HfZrAg (space group P4/nmm); MACE-MPA-0 (machine-learned potential); V/N: 21 Å^3/atom
β-hafnium nitride bromide (space group R-3m); CHGNet 0.3.0+D3(BJ) (machine-learned potential); wavenumber of the lowest-lying optical phonon at the Brillouin zone centre (negative if imaginary): 50.51 cm⁻¹
AgAl5 (space group P-1); DFT (PBEsol); calculated bandgap: 0.0 eV
YCO (space group C2/m), on the lattice of LaCO; optPBE-vdW; calculated minimum direct band gap: 3.676 eV
Ti2InN (space group R3m), on the lattice of Hf2InN; MACE-MPA-0 (machine-learned potential) (remark: without LO-TO splitting); maximum zone-center phonon frequency (no LO-TO splitting): 456 cm⁻¹
Ca2Mg2Si3Ge3 (space group Pm); DFT (r2SCAN); maximum zone-centre phonon frequency ω_max of the modelled cell: 392.2 cm⁻¹; mixing enthalpy with respect to Pmn21 CaMgSi3 and Pmn21 CaMgGe3: -32.60 meV atom⁻¹
TaMoSe2Te2 (space group P3m1); rVV10; density of electronic states g(E) within roughly 0.2 eV on either side of the Fermi level: 0.526 states/eV per atom
TiNb2Mn3 (space group P4/mmm); DFT (PBEsol) (remark: without LO-TO splitting); maximum zone-center phonon frequency (no LO-TO splitting): 329 cm⁻¹
MgTlInCl4 (space group Cm); DD-r2SCANH; calculated bandgap: 4.5 eV
L10 MnPd (space group P4/mmm), -2.25% uniaxial strain along [110]; TM; magnetization M: 0.0 μB/atom
InGa4BP6 (space group P3m1); r2SCAN0; calculated bandgap: 1.8 eV
CdAl2SeTe3 (space group P1), on the lattice of ZnAl2SeTe3; MACE-MPA-0 (machine-learned potential); wavenumber of the lowest-lying optical phonon at the Brillouin zone centre (negative if imaginary): 52.51 cm⁻¹
Eu2FeH6 (space group Fm-3m), -0.5% biaxial strain in the (001) plane; DFT (PBEsol); highest spin moment of any atom: 6.551 μB; total energy per atom referenced to zero strain: 0.309 meV atom⁻¹; mean in-plane stress σ_∥ (positive = tensile): -0.704 GPa
ScIn2N3 (space group Cmc2_1); DFT (r2SCAN); mass density: 5.784 g/cm³; nearest-neighbor distance averaged over all atoms: 2.127 angstrom; unit-cell edge length a: 3.543 angstrom; cell length b: 18.31 angstrom; c: 5.605 angstrom; In-site bond length averaged over the 4 nearest neighbours: 2.162 angstrom
Ti3C (space group R-3c); DFT (r2SCAN); density of electronic states g(E) within roughly 0.2 eV on either side of the Fermi level: 0.717 states/eV per atom
ordered In0.25Al0.75Sb (space group Cm); DFT (r2SCAN) (remark: without LO-TO splitting); maximum zone-center phonon frequency (no LO-TO splitting): 317 cm⁻¹
Hf3SnSe6Te2 (space group P2/m); r2SCAN+D3(BJ); mass density: 6.941 g/cm³; nearest-neighbor distance averaged over all atoms: 2.718 angstrom; unit-cell edge length a: 6.708 angstrom; cell length b: 3.800 angstrom; c: 12.98 angstrom; β angle of the conventional unit cell: 90.62 °
HfTi2SiC4 (space group P3m1), +1.6% biaxial strain in the (0001) plane; r2SCAN+D3(BJ)-ATM (remark: doubtful); static ε_r: 23
MnFe2Si (space group Fm-3m), -0.75% uniaxial strain along [001]; DFT (PBEsol); magnetization M: 0.8 μB/atom [experimental value: unstrained MnFe2Si (L21, Fm-3m): saturation moment per atom = 0.44 μB (spontaneous magnetisation at 4.2 or 5 K)]
HfTeS4 (space group C2/m); rVV10 (remark: without LO-TO splitting); maximum zone-center phonon frequency (no LO-TO splitting): 310 cm⁻¹
YCd2BiO6 (space group R3); DFT (r2SCAN); V/N: 14 Å^3/atom
La2PtGe3 (space group Imm2); HISS; V/N: 23 Å^3/atom
HfZr2SnO8 (space group P-42m); MACE-MPA-0 (machine-learned potential); wavenumber of the lowest-lying optical phonon at the Brillouin zone centre (negative if imaginary): 103.1 cm⁻¹
ordered Mg0.2Cd0.8S (space group Imm2); r2SCAN+D3(BJ) (remark: doubtful: it includes the strain energy of another functional's geometry); enthalpy of formation: -1.0 eV atom⁻¹
HfPt2Ga (space group P6_3/mmc), +0.75% biaxial strain in the (11-20) plane; DFT (PBEsol) (remark: without LO-TO splitting); maximum zone-center phonon frequency (no LO-TO splitting): 228 cm⁻¹
CoPt4Ni (space group P4/mmm); DFT (PBEsol); wavenumber of the lowest-lying optical phonon at the Brillouin zone centre (negative if imaginary): 67.47 cm⁻¹
manganese gallium selenide (MnGa2Se4) (space group I-4), -3.6% biaxial strain in the (001) plane; hybrid DFT (HSE06); V/N: 25 Å^3/atom [experimental value: unstrained MnGa2Se4 (I-4): volume = 24.76 Å³/atom (diffraction)]
Fr2MnI4Cl2 (space group I4/mmm); hybrid DFT (HSE06); V/N: 42 Å^3/atom
LaInAl (space group P6_3/mmc); DFT (PBEsol) (remark: doubtful); density of electronic states g(E) within roughly 0.2 eV on either side of the Fermi level: 0.579 states/eV per atom; c-axis unscreened plasma energy: 4.758 eV
ordered Sc0.5In0.5N (space group R-3m), +1.6% biaxial strain in the (0001) plane; hybrid DFT (HSE06); calculated minimum direct band gap: 3.336 eV
ordered Cs0.5Rb0.5InBr3 (space group Cm); DFT (PBEsol) (remark: without LO-TO splitting); maximum zone-center phonon frequency (no LO-TO splitting): 227 cm⁻¹
Co5Al4Si (space group P4/mmm); SevenNet-0 (machine-learned potential); enthalpy of formation: -0.6 eV atom⁻¹